evGW0@PBEsol run on Sc4TeSe5 (C2) finished: calculated direct band gap = 2.296 eV, median optical transition energy E_med = 4.890 eV
rVV10 run on Sn2GeSSe5 (P3m1) (remark: without LO-TO splitting) finished: ω_max(Γ) = 279 cm⁻¹
rev-vdW-DF2 run on Pt3SSe5 (P31m), +1.5% uniaxial strain along [11-20] finished: calculated band-gap energy = 0.00 eV
r²SCAN run on Zr3GaN (Cmcm), +1% uniaxial strain along [001] finished: electronic DOS in a window of about ±0.2 eV centered on the Fermi energy = 0.524 states/eV per atom, strain energy per atom = 1.233 meV per atom, uniaxial stress σ (positive in tension) = 2.315 GPa
LDA run on monoclinic ZrTiSe4 (P2/m, no. 10), (001) plane strained biaxially by -2% finished: average volume per atom = 21.2 Å³ per atom [measured: unstrained ZrTiSe4 (P2/m): volume 23.13 Å³/atom (diffraction)]
LDA run on tetragonal Ba2Pt3HgSn4 (P-4m2, no. 115) (remark: doubtful) finished: electronic DOS in a window of about ±0.2 eV centered on the Fermi energy = 0.468 states/eV per atom
HSE06 run on Y2Sc2InN5 (C2/m) finished: calculated band-gap energy = 1.98 eV
r²SCAN run on monoclinic Sc6Co3AsP2 (C2, no. 5), under 2.5 GPa pressure finished: first-shell Sc bond distance (max.) = 2.830 Å, ΔV/V = -2.095 %
LDA run on tetragonal Pt3PdIn2 (P4/mmm, no. 123) finished: electronic DOS in a window of about ±0.2 eV centered on the Fermi energy = 0.558 states/eV per atom
HSE06 run on monoclinic Hf4CoSe8 (C2/m, no. 12) finished: net spin moment = 0.15 Bohr magnetons per atom
HSE06 run on orthorhombic PbAl2SnO6 (Amm2, no. 38) finished: E_onset (α = 10 μm⁻¹) = 3.893 eV, reflectance at 589 nm = 13.32 %, refractive index at a wavelength of 589 nm = 2.150, k at 589 nm = 0.000, refractive index at a wavelength of 193 nm = 2.373, k at 193 nm = 0.832
r²SCAN run on TiNbPtSi3 (Amm2) finished: formation enthalpy = -0.52 eV per atom